First-principles data

Calculations on InGa2Te3 [C2/m] with PET-OMAD-S+D3(BJ) (machine-learned potential) (remark: without LO-TO splitting) yield a highest-frequency Γ mode without LO–TO splitting of 259 cm⁻¹.
With MACE-MPA-0 (machine-learned potential), we obtain for NiAg [Pmma, No. 51] a shear modulus (VRH average) of 32.08 GPa, a polycrystalline Young's modulus (Hill) of 88.01 GPa, a VRH Poisson's ratio of 0.372, an aggregate compressional wave velocity VP of 4.052 km s⁻¹, an isotropic aggregate VS of 1.831 km s⁻¹ and a Debye temperature derived from elastic moduli of 252.4 K.
Calculations on N [Immm] with rev-vdW-DF2 yield a longest N bond length in the first coordination shell of 1.111 Å.
In experiments on As2Se3 (amorphous) at ambient pressure, the optical gap is 1.77 eV. Calculations on diarsenic triselenide (As2Se3) [C2/m, No. 12] (at a pressure of 4.5 GPa) with r2SCAN+D3(BJ) yield a theoretical bandgap of 0.42 eV.
Calculations on D019 Fe3Ga [P63/mmc, No. 194] (-2% [0001] uniaxial strain) with r²SCAN yield a magnetic moment of 1.77 Bohr magnetons per atom.
With mBEEF, we obtain for Fe2Si [P-62m] (at 1.5 GPa) (remark: doubtful: it relaxed to a cell whose proportions differ from the given one's by over 8%) a theoretical bandgap of 0.00 eV.
With PET-OMat-S (machine-learned potential), we obtain for RuCo2Ni2Al5 [R3m, No. 160] a bulk elastic modulus of 170 GPa.
With PBEsol+U+SOC, we obtain for CuAl3P2S2 [P-4m2, No. 115] (keeping the CuAl3P2Se2 lattice) a shear modulus (VRH average) of 38.36 GPa, a polycrystalline Young's modulus (Hill) of 94.38 GPa, an elastic stiffness constant C11 of 122.8 GPa, an elastic stiffness constant C12 of 16.95 GPa and an elastic stiffness constant C13 of 39.04 GPa.
With PET-OMat-S (machine-learned potential), we obtain for Mn5CoNi [R3m] a volume of 10.9 Å³/atom.
With HISS, we obtain for HfMoSi2C4 [P3m1] a theoretical bandgap of 0.00 eV.
With HSE, we obtain for Ta2Co6B [Fm-3m, No. 225] (spin-polarized, FM) a magnetic moment of 0.35 Bohr magnetons per atom.
In the lab, unstrained Fe (Im-3m) shows a saturation moment per atom of 2.22 μB (ground state). Calculations on bcc elemental iron [Im-3m, No. 229] (+3% (110) biaxial strain) with OFR2 yield a magnetic moment of 2.24 Bohr magnetons per atom.
With LAK, we obtain for a 2D slab of Sb2SeS2 an electron band mass of 0.25 mₑ.
Calculations on SrCaIn2Al2Te8 [P422] with GGA-PBEsol yield a Debye temperature derived from elastic moduli of 178.8 K.
With HSE, we obtain for C5FeSe5 [C2/c, No. 15] an electron band mass of 2.84 mₑ.
With GGA-PBEsol, we obtain for Cu2Al2Se2TeS [P1] a theoretical minimum direct band gap of 0.954 eV.
Calculations on dicobalt trioxide (Co2O3) [Ia-3, No. 206] with GGA-PBEsol yield a bulk elastic modulus of 260 GPa.
Calculations on SrGa2PtO6 [R-3] with r²SCAN (remark: doubtful) yield an electron band mass of 2.01 mₑ.
Calculations on CoPt4Cu3 [I4/mmm, No. 139] with SOGGA yield a volume of 13.1 Å³/atom.
With GGA-PBEsol, we obtain for Ce2AgAuSi2 [P3m1] an average DOS within approximately ±0.2 eV of the Fermi level of 3.041 states/eV per atom, an electron spin polarization in an energy window around EF of 74.75 % and a highest spin moment of any atom of 0.723 μB.
Calculations on CuFeS2 [I-4] (+4.5% uniaxial strain along [001], other dimensions held) with r²SCAN yield a magnetic moment of 0.00 Bohr magnetons per atom.
Experiment gives In4SnSe4 (Pa-3) a = 12.69 Å. Calculations on In4SnSe4 [Pa-3, No. 205] with HSE yield a lattice constant a of 12.94 Å, a mass per unit volume of 5.484 g/cm3 and a mean NN distance of 2.653 Å.
With HSE, we obtain for MgLa2Zn3Al4 [P-4m2, No. 115] a theoretical bandgap of 0.00 eV.
With LAK, we obtain for Zr2TiMoSi4 [Pm, No. 6] a theoretical bandgap of 0.00 eV.
Calculations on scheelite-type lanthanum orthoarsenate with HSE yield a theoretical minimum direct band gap of 6.254 eV and a directional harmonic mean hole mass ⟨1/mh*⟩⁻¹ of 2.485 mₑ.
With HSE, we obtain for Be2Zn2STe3 [Pmm2, No. 25] (at a pressure of 2 GPa) a theoretical minimum direct band gap of 2.341 eV and an optical transition energy (median) of 6.238 eV.
With rVV10, we obtain for C12H6Se6 [C2/c, No. 15] (at a pressure of 8 GPa) (remark: without LO-TO splitting) a highest-frequency Γ mode without LO–TO splitting of 3197 cm⁻¹.
With LDA (VWN), we obtain for 2H-niobium(IV) sulfide [P63/mmc, No. 194] an average DOS within approximately ±0.2 eV of the Fermi level of 0.923 states/eV per atom.
With GGA-PBEsol, we obtain for CoPt2Zn [P4mm, No. 99] an average DOS within approximately ±0.2 eV of the Fermi level of 0.751 states/eV per atom, an average Fermi velocity of 3.778 10⁵ m/s, an electron spin polarization in an energy window around EF of -48.56 %, a highest spin moment of any atom of 1.562 μB, an E_MAE (easy axis > 0) of 0.433 meV per atom and a uniaxial magnetocrystalline anisotropy constant Ku (positive for easy axis) of 5.165 MJ/m³.
With DFT-LDA, we obtain for W2RuCo5 [Amm2, No. 38] (+3% [010] uniaxial strain, lateral dimensions fixed) an average DOS within approximately ±0.2 eV of the Fermi level of 0.903 states/eV per atom, an E_strained − E_unstrained of 17.31 meV per atom and a longitudinal stress in uniaxial tension (+) or compression (−) of 15.14 GPa.
Calculations on Ba3Bi4O9 [R32, No. 155] with HSE yield a theoretical minimum direct band gap of 2.433 eV.
With optB88-vdW, we obtain for Mn4VPtC2 [Immm] an average DOS within approximately ±0.2 eV of the Fermi level of 1.037 states/eV per atom.